Simulation summary

With r2SCAN-L, we obtain for YRu2P2 (I4/mmm, no. 139) a near-Fermi-level density of states (DOS, window half-width ≈ 0.2 eV) of 0.382 states/eV per atom.

Calculations on CaAuO2 (C2/m) with r²SCAN yield a calculated density of 7.948 g cm⁻³, an average nearest-neighbor distance of 2.133 angstrom, an a of 6.838 angstrom, a b of 9.551 angstrom, a lattice parameter c of 3.443 angstrom and a conventional unit-cell parameter β of 90.17 °.

With HSE06, we obtain for HfZr2Rh6Ga3 (Immm, no. 71) (P = 7.5 GPa) a mean atomic volume of 15 Å³ per atom.

Calculations on ordered Cd0.25Zn0.75O (R3m, no. 160) ((11-20) biaxial strain, ε = -0.8%) with PBEsol (remark: without LO-TO splitting) yield an ω_max(Γ) of 571 cm^-1.

Calculations on ordered HfGe0.25Sn0.75 (P-43m, no. 215) with HSE06 yield a theoretical minimum vertical band gap of 0.375 eV, a hole conductivity effective mass (directional harmonic mean) of 0.358 m₀, a c11 of 52.30 GPa, a c12 of 56.78 GPa and a c44 of 1.74 GPa.

Calculations on TaNb3V4Al4 (Pmm2, no. 25) ((001) biaxial strain, ε = -0.5%) with PET-MAD-S 1.6 (machine-learned potential) yield a lowest zone-center optical phonon frequency (negative if imaginary) of 94.24 cm^-1.

Calculations on Co2Pt8ZnCd (I4/mmm) with MACE-MPA-0 (machine-learned potential) (remark: without LO-TO splitting) yield an ω_max(Γ) of 207 cm^-1.

With PBEsol, we obtain for RuNi2Cu (P-6m2) (+1% biaxial strain in the (11-20) plane, other dimensions held) (remark: without LO-TO splitting) an ω_max(Γ) of 273 cm^-1.

Experimentally, unstrained BaZrO3 (Pm-3m) has a static permittivity of 40 (ceramic, at 7 GHz). With PBEsol, we obtain for cubic BaZrO3 (Pm-3m) (-1% uniaxial strain along [001]) a static dielectric constant of 75.

With PET-OMat-S+D3(BJ) (machine-learned potential), we obtain for CdI2-type silicon disulfide (+1% [11-20] uniaxial strain, lateral dimensions fixed) an energy difference ΔE with respect to the unstrained lattice of 1.001 meV/atom and a uniaxial stress (tension positive) of 1.784 GPa.

Experimentally, SrPd2P2 (I4/mmm) has a band gap of 0 eV (ThCr2Si2 type, a metal, no gap). Calculations on SrPd2P2 (I4/mmm, no. 139) with HISS yield a theoretical VBM–CBM gap of 0.0 eV.

Calculations on Zr2SSeTe2 (P3m1, no. 156) (+1.6% [11-20] uniaxial strain, lateral dimensions fixed) with r2SCAN+D3(BJ) (remark: without LO-TO splitting) yield an ω_max(Γ) of 307 cm^-1.

Calculations on Li4SO3H4 (Pm) with HSE06 yield a theoretical VBM–CBM gap of 5.2 eV.

With r²SCAN, we obtain for Ti2Pt2GeSi (R3m) an effective mass of electrons of 0.57 m₀.

With GAM, we obtain for BaRaSe2 (Pmmn, no. 59) (SL with (m, n) = (2, 2)) (remark: doubtful) an effective mass of electrons of 0.46 m₀.

Calculations on Rh3Pt3Au2Zn4 (I4/mmm) (-1.6% uniaxial strain along [001]) with r2SCAN+SOC yield a near-Fermi-level density of states (DOS, window half-width ≈ 0.4 eV) of 0.649 states/eV per atom.

In the lab, unstrained FeSi2 (beta (orthorhombic), Cmce) shows a band gap of 0.81 eV (single crystal, 4 K, optical transmission). With LDA, we obtain for iron disilicide (Fm-3m, no. 225) ((111) biaxial strain, ε = -1%) a theoretical VBM–CBM gap of 0.0 eV.

With r²SCAN, we obtain for Zr2Pt2GaSb (I-42d, no. 122) (remark: without LO-TO splitting) an ω_max(Γ) of 236 cm^-1.

With rev-vdW-DF2, we obtain for IrAl2 (Immm, no. 71) a formation energy of -0.8 eV/atom.

When unstrained NbO (Pm-3m) is measured, the band gap is 0 eV (a metal, no gap). Calculations on niobium monoxide (Pm-3m, no. 221) (-1% [111] uniaxial strain) with r²SCAN yield a theoretical VBM–CBM gap of 0.0 eV.

Calculations on Ag2CaPbBr6 (R3, no. 146) (at the lattice parameters of Na2CaPbBr6) with r²SCAN yield a lowest zone-center optical phonon frequency (negative if imaginary) of 33.94 cm^-1.

Calculations on ordered AlAs0.75Sb0.25 (Pmm2, no. 25) (P = 1.5 GPa) with r²SCAN yield a theoretical VBM–CBM gap of 1.1 eV.

Calculations on TiAlSb (P4/nmm, no. 129) with PET-OMat-S (machine-learned potential) yield a bulk modulus B0 of 87 GPa.

With r²SCAN, we obtain for Ca2ZnNi2 (Immm, no. 71) ((100) biaxial strain, ε = +0.8%) a near-Fermi-level density of states (DOS, window half-width ≈ 0.2 eV) of 0.500 states/eV per atom, an energy difference ΔE with respect to the unstrained lattice of 0.659 meV/atom and an average in-plane stress (tensile positive) of 0.685 GPa.

Calculations on Sc3InAl2N6 (P-3m1, no. 164) with PBEsol yield a lowest zone-center optical phonon frequency (negative if imaginary) of 91.71 cm^-1, a relative permittivity εr (electronic contribution, averaged over directions) of 8.336, a lattice thermal conductivity (κxx + κyy + κzz)/3 at room temperature of 10.67 W/(m·K), an in-plane (⊥ c) lattice thermal conductivity at room temperature of 12.10 W/(m·K), a c-axis κ_lat at room temperature of 7.797 W/(m·K) and an average κL at room temperature (isotopically pure) of 10.68 W/(m·K).

Calculations on In3AlP3Sb (Pmm2, no. 25) ((100) biaxial strain, ε = +1%) with revTPSS yield a mean atomic volume of 27 Å³ per atom.

With GW (G₀W₀@r2SCAN), we obtain for BeMg3Se4 (I-42m, no. 121) (at the lattice parameters of BeMg3S4) a theoretical minimum vertical band gap of 4.222 eV.

With PET-OMat-S (machine-learned potential), we obtain for Y3Au3Ag3AlGa2 (Imm2) (remark: doubtful: the cell and its end members may not have kept one structure) a mixing enthalpy with respect to F-43m YAuAgAl and F-43m YAuAgGa of -6.332 meV/atom.

Calculations on Rb5NaSOTe (P4mm, no. 99) with HSE06 yield a theoretical minimum vertical band gap of 2.115 eV.

With sX-LDA, we obtain for I3F (Cmc21, no. 36) a mean atomic volume of 34 Å³ per atom.

Calculations on LuTi2InC (P4/mmm, no. 123) (at the lattice parameters of ScTi2InC) with LDA yield a near-Fermi-level density of states (DOS, window half-width ≈ 0.2 eV) of 0.632 states/eV per atom.

Calculations on full-Heusler MnFe2Si ((110) biaxial strain, ε = -1.6%) with PET-OMat-S (machine-learned potential) yield a lowest zone-center optical phonon frequency (negative if imaginary) of 271.9 cm^-1.